DFT results

Crystal  Symmetry  Case  observed  Theory  Result
SnSi5C6  P3m1  -  -  r²SCAN  theoretical smallest direct gap 2.937 eV
Nb2CuCo  P4/mmm  -  -  GGA-PBE  density of states within about 0.4 eV of the Fermi level 0.968 states/eV per atom; largest spin moment on one atom 0.710 μB
strontium titanium trioxide (SrTiO3)  I4/mcm  in the unit cell of SrHfO3  unstrained SrTiO3 (perovskite, I4/mcm): band gap 3.22 eV (single crystal, 8 K, photoluminescence)  r²SCAN  theoretical band gap 1.88 eV
ordered In0.25Ga0.75P  P3m1  -  -  r²SCAN  volume 21.6 Å³ per atom